Within r2SCAN + spin-orbit coupling, free holes in Na₂ZnAlF₇ in Imma is found to have a thermopower at room temperature for a doping level of 1e+18 cm⁻³ of 668 μV K⁻¹, a thermopower at room temperature for a doping level of 1e+19 cm⁻³ of 470 μV K⁻¹, a thermopower at room temperature for a doping level of 1e+20 cm⁻³ of 276 μV K⁻¹ and a thermopower at room temperature for a doping level of 1e+21 cm⁻³ of 107 μV K⁻¹.
Within r2SCAN, scheelite-type calcium molybdate in I4₁/a (at 600 K) is found to have a third-order force as a percentage of the second-order force for classical thermal displacements of 20, a percent of heat-carrying phonon scattering due to four-phonon processes of 13 and a 100 × κC/(κP + κC) of 26.
Within r2SCAN+U, h-iron(II,III) oxide in Cmcm (remark: without LO-TO splitting) is found to have a highest-frequency Γ mode without LO–TO splitting of 617 cm^-1. In the lab, Fe3O4 (magnetite (inverse spinel), Fd-3m) shows a highest zone-centre phonon of 667 cm⁻¹ (micro-Raman).
Within r2SCAN + spin-orbit coupling, conduction electrons in Dy₂O₂(SO₄) (dysprosium oxysulfate) in C2/c is found to have a (S²σ/τ)_max at room temperature of 5.4 ×10¹⁰ W/(m K² s), a (S²σ/τ)_max at T = 600 K of 14 ×10¹⁰ W/(m K² s) and a (S²σ/τ)_max at T = 900 K of 19 ×10¹⁰ W/(m K² s).
Rb3GaO3 in C2/m was studied in r2SCAN, where its optical permittivity ε_opt equals 2.91, its ε_ionic equals 6.01, its refr. index equals 1.70, its optical birefringence equals 0.066, its reflectance in the transparent region below the gap equals 0.068 and its electronic polarizability equals 13.0 Å³ per formula unit.
Rb4AuICl2 in P2/m was studied in r2SCAN, where its Cl rms displacement ⟨u²⟩^(1/2) per Cartesian component at 0 K equals 7.0 pm, its Cl rms displacement ⟨u²⟩^(1/2) per Cartesian component at room temperature equals 17.8 pm, its Rb rms displacement ⟨u²⟩^(1/2) per Cartesian component at 0 K equals 5.8 pm, its Rb rms displacement ⟨u²⟩^(1/2) per Cartesian component at room temperature equals 18.0 pm, its I rms displacement ⟨u²⟩^(1/2) per Cartesian component at 0 K equals 5.2 pm and its I rms displacement ⟨u²⟩^(1/2) per Cartesian component at room temperature equals 17.7 pm.
Cu₂MgSnS₄ (copper magnesium tin sulfide) in I-42m was studied in r2SCAN, where its constant-volume specific heat (Cv, 298 K) equals 0.454 kJ/(kg K).
Free holes in MgHfN₂ in I4₁/amd was studied in r2SCAN + spin-orbit coupling, where its thermopower at 600 K for a doping level of 1e+18 cm⁻³ equals 590 μV K⁻¹, its thermopower at 600 K for a doping level of 1e+19 cm⁻³ equals 394 μV K⁻¹, its thermopower at 600 K for a doping level of 1e+20 cm⁻³ equals 213 μV K⁻¹ and its thermopower at 600 K for a doping level of 1e+21 cm⁻³ equals 92 μV K⁻¹.